Simulation summary

According to LDA, the (100) surface of TiGeSi (Fdd2) (6.2 Å film) has an electronic density of states near the Fermi level (within about 0.2 eV) of 0.778 states/eV per atom.
At the LDA level, a sheet of BiSbSeTe2 shows a VBM depth below vacuum of 5.44 eV.
According to r²SCAN+D3(BJ)-ATM, a neutral missing carbon atom (site 4 of 8) in ZrSnC2 (P3m1) (48 atoms per supercell) (remark: doubtful) has a net spin magnetization integrated over the cell of 1.976 Bohr magnetons.
At the CHGNet 0.3.0 (machine-learned potential) level, SrPbTe2 (R-3m) shows a volume of 36.8 Å³ per atom.
At the SevenNet-l3i5 (machine-learned potential) level, substitutional silicon on the aluminum site (next to 6 Al and 6 Ti) in HfGa2-type TiAl2 (substitution level 1/16) shows an energy of substitution of -0.15 eV.
At the GGA-PBE level, a (010)-oriented surface of Y2Sc3N5 (Immm) (9.3 Å thick layer) shows a VBM depth below vacuum of 3.29 eV.
At the r²SCAN level, Ta2AsPO10 (C2) shows an average bond length from P to its 4 closest atoms of 1.531 angstrom and an average bond length from As to its 4 closest atoms of 1.682 angstrom.
According to PET-OMat-S (machine-learned potential), substitutional indium on the zinc site in Na2ZnGeO4 (C2/m) (substitution level 1/4) has an energy of substitution of 1.04 eV.
According to SCAN, substitutional phosphorus on the carbon site in TiTaC2 (R-3m) (substitution level 1/14) has an electronic density of states near the Fermi level (within about 0.4 eV) of 0.301 states/eV per atom.
According to LDA, a (11-20)-oriented surface of ordered Sc0.5Al0.5N (P3m1) (8.3 Å thick layer) (remark: doubtful: it includes the strain energy of another functional's geometry) has a surface energy per unit area of 1.69 J/m^2.
According to vdW-DF-C09, a neutral missing barium atom in perovskite barium zirconium trisulfide (Pnma) (40 atoms per supercell, pure elements as reference) (remark: doubtful: it includes the strain energy of another functional's geometry) has a formation energy E_f of 7.56 eV.
At the WC level, a two-dimensional structure of Sn3S2Te4 shows an electronic density of states near the Fermi level (within about 0.4 eV) of 0.403 states/eV per atom.
At the GGA-PBE level, substitutional phosphorus on the tellurium site in Hg2ZnSeTe2 (I-4m2) (dopant: P, 10%) shows a unit-cell edge length a of 4.447 angstrom, a c of 19.10 angstrom, an avg. dopant–NN distance (4 neighbors) of 2.426 angstrom and a relative change in volume per atom of -2.622 %.
At the PET-OMAD-S (machine-learned potential) level, Na3YIn2S6 (C2/m) shows a volume of 21.3 Å³ per atom.
At the GGA-PBEsol level, neutral nitrogen at an interstitial site in ScIrAs (P31m) (27 atoms per supercell) shows an electronic density of states near the Fermi level (within about 0.4 eV) of 0.434 states/eV per atom.
According to GGA-PBE, a (11-20)-oriented surface of InAlO3 (R3c) (7.7 Å thick layer) (remark: doubtful: it includes the strain energy of another functional's geometry) has a surface energy per unit area of 1.23 J/m^2.
At the LDA level, substitutional gold in elemental ruthenium (Ru) (dopant: Au, 6.25%) shows an electronic density of states near the Fermi level (within about 0.4 eV) of 0.891 states/eV per atom.
At the PBE0@PBE level, ordered Hf0.5Zr0.5Se2 (C2/m) (remark: doubtful: the step to a band edge, which was taken from another method's bands, may not hold here) shows a calculated band-gap energy of 1.51 eV.
At the GGA-PBEsol level, a (100)-oriented surface of ordered Zr0.5Ti0.5Si (Pmn21) (7.4 Å thick layer) shows an average nearest-neighbour interatomic distance of 2.488 angstrom, an extent of the slab's atomic coordinates along the surface normal of 5.705 angstrom and a shortest interatomic distance of 2.374 angstrom.
According to PBE+D3(BJ), HfTiBrCl7 (P1) has a density ρ of 3.457 g/cm³, an average nearest-neighbour interatomic distance of 2.339 angstrom, a unit-cell edge length a of 6.143 angstrom, a lattice parameter b of 6.310 angstrom, a c of 7.261 angstrom and a mean Cl NN distance of 2.324 angstrom.
At the GGA-PBE level, substitutional cadmium on the copper site (next to 3 Al and 9 Cu) in Co4Cu3Al7 (P3m1) (dopant: Cd, 11.1%) shows an electronic density of states near the Fermi level (within about 0.4 eV) of 0.645 states/eV per atom, a near-E_F spin polarization of -33.24 %, a net spin magnetization integrated over the cell of 9.425 Bohr magnetons and a maximum spin magnetic moment on a single atom of 1.532 Bohr magnetons.
According to r²SCAN, gallium monoarsenide (GaAs) has a volume of 22.7 Å³ per atom. As measured, GaAs (F-43m) has a volume of 22.59 Å³/atom (diffraction).
At the GGA-PBE level, Pd7Ga3 (C2/m) shows a volume of 15.1 Å³ per atom.
According to WC, substitutional cadmium on the lead site in Ga4PbSi (R3m) (substitution level 1/4) (remark: doubtful: it includes the strain energy of another functional's geometry) has an energy of substitution of -0.02 eV.
According to LDA, TaVS4 (P-6m2) has an electronic density of states near the Fermi level (within about 0.4 eV) of 0.640 states/eV per atom, a near-E_F spin polarization of -5.93 % and a maximum spin magnetic moment on a single atom of 0.507 Bohr magnetons.
According to r²SCAN, a two-dimensional structure of MoSeTe (remark: doubtful) has an electron affinity χ of 4.93 eV.
According to GGA-PBEsol, ZnSiAsBi (R3m) has a unit-cell edge length a of 4.163 angstrom, a c of 20.48 angstrom, a density ρ of 6.114 g/cm³, an average nearest-neighbour interatomic distance of 2.454 angstrom and a shortest interatomic distance of 2.343 angstrom.
At the PBE+D3(BJ) level, substitutional chlorine on the selenium site in vanadium(IV) selenide (VSe2) (P-3m1) ((0001)-oriented, in-plane biaxial strain of +1.5%, 1 of 16 sites doped) shows an electronic density of states near the Fermi level (within about 0.4 eV) of 0.608 states/eV per atom, a near-E_F spin polarization of -11.67 % and a maximum spin magnetic moment on a single atom of 0.878 Bohr magnetons.
At the optB88-vdW level, substitutional copper on the zinc site in CdHgZnS3 (P3m1) (at a (0001) biaxial strain of +2% (ordered structure's axes), site fraction 1/4) shows a calculated widest DOS gap near the Fermi level E_F of 0.427 eV and a calculated HOMO-LUMO energy gap ΔE_HL of 0.000 eV.
At the LDA level, CdHg3S2Te2 (Cmm2) shows a formation energy per atom of -0.25 eV per atom.
At the GGA-PBEsol level, a (110)-oriented film of lithium iodide (LiI) (thickness ~11 Å, Cl replacing the outermost I atoms) shows an electron affinity χ of 1.81 eV.
According to rev-vdW-DF2, Ag substituting for Cd in H2CdO2 (P-3m1) (under +1% of biaxial strain in the (0001) plane (on the ordered crystal's own axes), 1 in 6) has an energy of substitution of 2.82 eV.